Computed values

In₃Ni₂ (P3̄m1, No. 164) / SCAN (remark: doubtful: it includes the strain energy of another functional's geometry) / formation energy: -0.22 eV/atom; vs experimental value: formation enthalpy -103.6 kJ/mol (298.15 K, experimental value quoted from Schmid)
VTa₂Si₂Ge (Cmmm, No. 65) / PET-MAD-S 1.6 (machine-learned potential) / formation energy: -0.14 eV/atom
SnMgZr₄ (I422, No. 97) / mBEEF (remark: doubtful: it includes the strain energy of another functional's geometry) / formation energy: -0.17 eV/atom
ZnCdSeTe (I2₁2₁2₁, No. 24) / PBEsol+D3(BJ) (remark: doubtful: it includes the strain energy of another functional's geometry) / formation energy: -0.32 eV/atom
AuAgS₂ (C2/m, No. 12) / r2SCAN-L (remark: doubtful: it includes the strain energy of another functional's geometry) / formation energy: -0.12 eV/atom
CaBa₂S₃ (P3̄m1, No. 164) / DFT-LDA / formation energy: -2.22 eV/atom
Mo2Co (I4/mcm) / PET-OMat-S (machine-learned potential) / formation energy: 0.00 eV/atom
Mo6AlSi (Pm-3) / TM / formation energy: -0.32 eV/atom